Calculated properties

| crystal | symmetry | case | method | remark | result | experiment |
|---|---|---|---|---|---|---|
| Rb2AuCl | Cmcm, orthorhombic | - | PET-OMAD-S (machine-learned potential) | - | lowest Γ-point phonon frequency excluding acoustic modes (imaginary reported as negative) 21.39 cm-1 | - |
| zirconium disilicide (ZrSi2) | P6222, hexagonal | - | WC | - | mean atomic volume 16.5 Å3/atom | ZrSi2 (Cmcm): volume 16.71 Å³/atom (diffraction) |
| KTlGeCl5Br | Imm2 | - | PBEsol | - | ΔH_f -1.17 eV atom⁻¹ | - |
| rock-salt scandium monoselenide | Fm-3m, cubic | - | r2SCAN | without LO-TO splitting | top zone-centre optical mode 238 cm-1 | - |
| RbScZnBr6 | P312, trigonal | - | PBEsol | - | K_0 15 GPa | - |
| lithium indium sulfide (LiInS2) | R-3m, rhombohedral | - | PBEsol | - | theoretical band gap E_g 1.62 eV | LiInS2 (orthorhombic, Pna21): band gap 3.57 eV |
| MgTiPtIr | F-43m | - | PBEsol | doubtful: the cell is unstable against strain in DFT | elastic stiffness c11 115.2 GPa; elastic stiffness c12 229.6 GPa; elastic stiffness c44 96.19 GPa | - |
| dicobalt boride (Co2B) | I4/mcm, tetragonal | +0.8% isotropic strain within the (001) plane | HSE06 | - | mean atomic volume 8.7 Å3/atom | unstrained Co2B (I4/mcm): volume 8.85 Å³/atom (diffraction) |